First-principles data

According to DFT (PBEsol), Ga2Co4WMg (P4/mmm, No. 123) has an average volume per atom of 12 Å³/atom. According to r2SCAN+rVV10, Hf4TiC5 (R-3m) (on the lattice of Ta4TiC5) has a computed bandgap of 0.0 eV. At the SCAN level, CaO2 (I4_1/amd, No. 141) (remark: doubtful: it includes the strain energy of another functional's geometry) shows a formation enthalpy of -1.4 eV/atom. Experimentally, CaO2 (I4/mmm) has a formation enthalpy of -157.5 kcal/mol. According to DFT (PBEsol), Al4Ga4Sb5As3 (P3m1, No. 156) has an average volume per atom of 27 Å³/atom. At the MACE-MPA-0 (machine-learned potential) level, Cu2AgAsSe3S (Cm, No. 8) (remark: without LO-TO splitting) shows a highest optical phonon frequency at Γ of 264 cm⁻¹. At the LAK level, Pb5GeO8 (P-1) (-1% biaxial strain in the (001) plane) (remark: doubtful) shows a directional harmonic mean hole mass ⟨1/mh*⟩⁻¹ of 1.563 m_0. At the DFT (PBEsol) level, CdCuGe2As4 (I-4, No. 82) (under biaxial strain of -1.2% in the (001) plane) shows an average volume per atom of 23 Å³/atom. At the HSE06 hybrid DFT level, Co2AgCuAl6 (P3m1) (at 12 GPa) shows a computed bandgap of 0.0 eV. According to r2SCAN meta-GGA, Mo2InCsO8 (P-3m1, No. 164) (uniaxial strain ε = -2.4% along [11-20]) (remark: doubtful) has a directional harmonic mean hole mass ⟨1/mh*⟩⁻¹ of 3.256 m_0. At the DFT (PBEsol) level, CrLaCl2F4 (I4/mmm, No. 139) (ferromagnetically ordered) shows a net spin moment of 0.4 μB/atom. According to r2SCAN meta-GGA, a nanosheet of CdCl2 has a formation enthalpy of -1.3 eV/atom. According to PBEsol+SOC, hexagonal MoP (under biaxial strain of -1% in the (11-20) plane) has an average volume per atom of 14 Å³/atom. Measurements on unstrained MoP (P-6m2) find a volume of 14.35 Å³/atom (diffraction).